CdMg2SeTe2 (I-4m2) by PET-OMAD-S (machine-learned potential) => G_VRH 12.24 GPa, Hill-averaged Young's modulus 33.22 GPa, c11 60.01 GPa, c12 25.40 GPa, c13 33.89 GPa, c33 44.91 GPa
ordered Mg₀.₂Zn₀.₈Se₀.₆Te₀.₄ (Cm) by PBEsol+D3 => m_e* 0.11 m_0
AlLa₃O (Pm3̄m) by PBEsol+D3(BJ) => density of states within about 0.2 eV of the Fermi energy 0.567 states/eV per atom
Mo₃V₂Zr (Cmmm), lattice parameters set to TiV₂Mo₃ values by LDA => density of states within about 0.2 eV of the Fermi energy 0.915 states/eV per atom
Ti₅Rh₄Ag (P4/mmm) by r²SCAN => density of states within about 0.2 eV of the Fermi energy 1.121 states/eV per atom
MgLu2O4 (Fd-3m) by r²SCAN => hole effective mass (harmonic mean over directions) 1.214 m_0
Pd₂Ti (I4/mmm), uniaxial strain ε = -1% along [001] by PBEsol (remark: without LO-TO splitting) => highest Γ-point phonon frequency 217 cm-1
Ag₂KPO₃S (Cm) by HSE06 => computed band gap E_g 2.65 eV
Au5Ag (Cmmm), -0.5% uniaxial strain along [010] by PBEsol => computed band gap E_g 0.00 eV
CrB-type YGe, uniaxial strain ε = -3.6% along [100] by r2SCAN+SOC (remark: doubtful) => strain energy 11.19 meV per atom
ordered Sn₀.₄Si₀.₆ (C2/m) by r²SCAN => computed band gap E_g 0.41 eV
ordered Sn₁.₅GeSi₀.₅N₄ (R3m), at 6 GPa by r²SCAN => frequency of the lowest Γ-point optical mode (negative values denote imaginary frequencies) 98.15 cm-1, Tr(κ_L)/3 at 300 K 26.24 W/(m·K), lattice thermal conductivity perpendicular to the c axis at 300 K 24.63 W/(m·K), lattice thermal conductivity in the c direction at 300 K 29.47 W/(m·K), average κ_L at 300 K (isotopically pure) 27.41 W/(m·K)
Al₂VTa (P4/mmm) by r2SCAN+SOC => density of states within about 0.2 eV of the Fermi energy 0.528 states/eV per atom, mean magnitude of the group velocity on the Fermi surface 3.422 10⁵ m/s
Sn₂Pb₂HgTe₅ (Imm2) by PET-OMAD-S (machine-learned potential) (remark: without LO-TO splitting) => highest Γ-point phonon frequency 116 cm-1
NaCa2PO (P4/mmm) by DD-RSH-CAM => computed band gap E_g 2.05 eV
ordered Ge₀.₃Si₀.₇ (R3m) by MACE-MPA-0 (machine-learned potential) (remark: without LO-TO splitting) => highest Γ-point phonon frequency 413 cm-1; vs experiment: Ge0.3Si0.7 (alloy, Fd-3m): highest zone-centre phonon = 499 cm⁻¹ (film, Raman)
corundum V2O3 (R-3c), +2% biaxial strain in the (11-20) plane by optB88-vdW => computed band gap E_g 0.00 eV; vs experiment: unstrained V2O3 (C2/c): band gap = 0.6 eV (at an unstated temperature)
ordered In₀.₇₅Al₀.₂₅As (Pmm2) by r²SCAN (remark: without LO-TO splitting) => highest Γ-point phonon frequency 344 cm-1
CoV₃Hf₂ (R3̄m), uniaxial strain ε = +2% along [112̄0] by HSE06 => density of states within about 0.2 eV of the Fermi energy 0.303 states/eV per atom, strain energy 3.131 meV per atom, axial stress under uniaxial loading (tensile positive) 3.390 GPa
GaAl6As5Sb2 (R3m) by PBEsol => Debye temperature Θ_D from the average sound velocity 336.0 K
wurtzite-derived Mg₂PN₃, (100) in-plane biaxial strain of +2% by r2SCAN+D4 (remark: without LO-TO splitting) => highest Γ-point phonon frequency 997 cm-1
ordered Mg₀.₅Zn₀.₅Se₀.₂₅Te₀.₇₅ (P4̄m2) by r2SCANh => computed band gap E_g 2.71 eV
NiRh₂ScB (P4/mmm), (110) in-plane biaxial strain of +3% by PBEsol => frequency of the lowest Γ-point optical mode (negative values denote imaginary frequencies) 88.89 cm-1
RbZnGaBr6 (P312) by PBEsol => c33 17.80 GPa, c44 5.77 GPa, Poisson's ratio from the Hill-averaged bulk and shear moduli 0.319, aggregate compressional wave velocity V_P 2.560 km s⁻¹, transverse wave speed c_T in a polycrystalline solid 1.320 km s⁻¹, Debye temperature Θ_D from the average sound velocity 137.7 K
ordered In₀.₂₅Al₀.₇₅P (Pmm2), lattice parameters set to InAl₃As₄ values by SevenNet-l3i5 (machine-learned potential) => frequency of the lowest Γ-point optical mode (negative values denote imaginary frequencies) 95.49 cm-1
zinc-blende BP (F-43m), -1.2% biaxial strain in the (111) plane by r²SCAN => strain energy 5.184 meV per atom, average in-plane stress (tensile positive) -5.897 GPa
Ag₃LiI₄ (I4̄2m) by optB88-vdW => mean atomic volume 36.0 A^3/atom
BaCaO2 (P63/mmc) by N12 => Debye temperature Θ_D from the average sound velocity 391.0 K
ordered In₀.₂Ga₀.₆Al₀.₂N (R3m), (0001) in-plane biaxial strain of +0.8% by PET-OMat-S (machine-learned potential) => frequency of the lowest Γ-point optical mode (negative values denote imaginary frequencies) 71.95 cm-1
ordered In₀.₈Ga₀.₂As (R3m) by PET-MAD-S 1.6 (machine-learned potential) => Tr(κ_L)/3 at 300 K 15.22 W/(m·K), lattice thermal conductivity perpendicular to the c axis at 300 K 16.22 W/(m·K), average κ_L at 300 K (isotopically pure) 15.26 W/(m·K)
AgPdLuMg (F4̄3m) by PBEsol => formation energy per atom -0.53 eV atom⁻¹
BiNa₂RbBr₆ (R3) by PBEsol+D3(BJ) => hole effective mass (harmonic mean over directions) 2.681 m_0